Q: What does HSEsol give for Pb$_6$Se$_5$Te (space group P-3m1, no. 164)?
A: The calculated band gap is 0.78 eV.

Q: What does PBEsol+DMFT give for Ni$_3$Ag$_5$ (space group Cmmm, no. 65)?
A: The calculated band gap is 0.00 eV.

Q: What does hybrid DFT (HSE06) give for Y$_4$SnSiS$_2$ (space group I-4m2, no. 119)?
A: The calculated band gap is 0.00 eV.

As measured, bulk Pd (Fm-3m) has a band gap of 0 eV (a metal, no gap).
Task: estimate the hybrid DFT (HSE06) result for the (311) Pd surface (5.8 Å film).
Answer: calculated band gap 0.00 eV

Q: What does HISS give for the (100) beta-TiCu$_4$ surface (6.7 Å film)?
A: The calculated band gap is 0.00 eV.

Q: What does rev-vdW-DF2 give for Nb$_6$SeS$_3$ (space group Amm2, no. 38)?
A: The calculated band gap is 0.00 eV.

Q: What does hybrid DFT (HSE06) give for CsHg$_2$TlTe$_3$Se (space group P1, no. 1)?
A: The calculated band gap is 1.92 eV.

Task: estimate the HISS result for FeZn2 (space group Cmcm).
Answer: calculated band gap 0.00 eV

Q: What does HISS give for trigonal Cs2ThI6 (0001) (space group P-3m1) (film 13.7 angstroms in thickness)?
A: The calculated band gap is 4.48 eV.

Q: What does hybrid DFT (HSE06) give for the (001) SrNi$_2$Ga$_2$ surface (space group Fddd, no. 70) (9.4 Å film)?
A: The calculated band gap is 0.00 eV.

Q: What does hybrid DFT (HSE06) give for the (100) NaMg$_2$AlSe$_4$ surface (space group I-42m, no. 121) (12.6 Å film)?
A: The calculated band gap is 2.53 eV.

Q: What does DFT (r2SCAN) give for a film, in (001) orientation, of CaRhSn$_2$ (about 15 Å thick)?
A: The calculated band gap is 0.00 eV.

Task: estimate the N12 result for the (10-10) ScInTe$_2$ surface (space group R-3m, no. 166) (10.8 Å film).
Answer: calculated band gap 0.00 eV

Task: estimate the HSE12s result for ScPdAu$_4$ (space group C2/m, no. 12).
Answer: calculated band gap 0.00 eV

Q: What does DFT (PBEsol) give for AgSi2Bi3 (space group Cc)?
A: The calculated band gap is 0.00 eV.

When TaO2 (P42/mnm) is measured, the band gap is 0.3 eV (film, spectroscopic ellipsometry).
Q: What does hybrid DFT (HSE06) give for TaO$_2$ (space group P2$_1$/c, no. 14)?
A: The calculated band gap is 0.93 eV.

Q: What does hybrid DFT (HSE06) give for the (11-20) Ta$_3$AsP$_2$ surface (space group P-6m2, no. 187) (5.0 Å film)?
A: The calculated band gap is 0.00 eV.

Q: What does DFT (r2SCAN) give for the (11-20) YCo$_2$Zn surface (space group R3m, no. 160) (4.0 Å film)?
A: The calculated band gap is 0.00 eV.

Task: estimate the LDA (VWN) result for TlInCdGeSe$_4$ (space group I222, no. 23).
Answer: calculated band gap 0.30 eV

Task: estimate the HSE12s result for Sc4ZrN5 (space group Immm).
Answer: calculated band gap 0.00 eV

Task: estimate the hybrid DFT (HSE06) result for Pt$_5$Pd (space group P4/mmm, no. 123).
Answer: calculated band gap 0.00 eV

Task: estimate the HSE12s result for the (110) HgSb$_2$ surface (space group I4$_1$/amd, no. 141) (8.2 Å film).
Answer: calculated band gap 0.77 eV

Q: What does hybrid DFT (HSE06) give for KHBr$_2$ (space group I4/mcm, no. 140)?
A: The calculated band gap is 5.55 eV.

When bulk W (β, Pm-3n) is measured, the band gap is 0 eV (a metal, no gap).
Q: What does hybrid DFT (HSE06) give for the (110) W surface (space group Pm-3n, no. 223) (4.4 Å film)?
A: The calculated band gap is 0.00 eV.